DFT results

mBJ predicts that Ga4Se3S5 in P1 (+2.4% biaxial strain in the (001) plane, other dimensions held) has a calculated band gap of 1.75 eV.

QSGW gives SrMg2Bi2 in I4/mmm (-1% biaxial strain in the (001) plane) a calculated band gap of 0.49 eV.

DFT-PBEsol predicts that NbZrAs in I4/mmm, tetragonal (-1.6% biaxial strain in the (001) plane) has a calculated band gap of 0.00 eV.

DFT-HSE06 predicts that CuZnV2 in P4mm, tetragonal (on the lattice of V2AuCu) has a calculated band gap of 0.00 eV.

HISS gives RuNb3 in Fm-3m, cubic (at 5 GPa) a calculated band gap of 0.00 eV.

DD-r2SCANH+SOC gives Ba3SrBi2In2S10 in Cm a calculated band gap of 2.41 eV.

DD-r2SCANH gives YClBr2 in C2/m, monoclinic (+2.25% biaxial strain in the (001) plane) a calculated band gap of 7.17 eV.

r2SCAN0+SOC predicts that Sn4STe3 in R-3m, rhombohedral (+2% uniaxial strain along [11-20], other dimensions held) (remark: doubtful: the cells may be in different spin or electronic states, so their differences needn't come from the stated change) has a calculated band gap of 0.48 eV.

TASK gives Rb3K3Hg3Te2Se in Imm2 (at 1 GPa) a calculated band gap of 3.35 eV.

RS-DDH predicts that Ca2NBr in R3m, rhombohedral has a calculated band gap of 3.91 eV.

DFT-PBEsol gives Ge2ZrTiO8 in Cmm2 a calculated band gap of 1.75 eV.

DFT-HSE06 predicts that Hf2YN3 in P-3m1, trigonal (+2% uniaxial strain along [0001], other dimensions held) has a calculated band gap of 0.00 eV.

DFT (LDA) gives Na2Li2Ca4SbAsP2 in Pm a calculated band gap of 1.33 eV.

DFT-PBEsol gives MoZnO4 in P2/c, monoclinic (-1.5% uniaxial strain along [001]) a calculated band gap of 2.14 eV. As measured, unstrained MoZnO4 (wolframite, P2/c) has a band gap of 3.22 eV.

HISS gives HfSn2S5Se in P3m1 a calculated band gap of 1.60 eV.

HSEsol gives SnLu4N2S in P-6m2, hexagonal (on the lattice of Sc4SnN2S) a calculated band gap of 0.00 eV.

DFT-HSE06 gives KIBr2 in R-3m, rhombohedral a calculated band gap of 2.84 eV.

DD-r2SCANH+SOC gives GaAl3Mg2O8 in Cm, monoclinic a calculated band gap of 8.14 eV.

DFT-PBEsol gives Pb2SiS4 in Ama2, orthorhombic a calculated band gap of 1.61 eV.

DFT-HSE06 gives ThNF in R-3m, rhombohedral a calculated band gap of 3.29 eV. As measured, it has a band gap of 3.0 eV (approximate experimental value).

HISS predicts that GaIn3P4 in R3m, rhombohedral has a calculated band gap of 1.67 eV. As measured, In0.75Ga0.25P (P63mc) has a band gap of 1.6 eV (nanostructure, 10 K, photoluminescence assigned to band-to-band emission).

DFT-HSE06 gives Ni2Pd2V in C2/m, monoclinic a calculated band gap of 0.00 eV.

DFT-HSE06 predicts that B2NP in P-4m2, tetragonal has a calculated band gap of 2.01 eV.

DD-r2SCANH gives CaTiTeO6 in P312 a calculated band gap of 5.45 eV.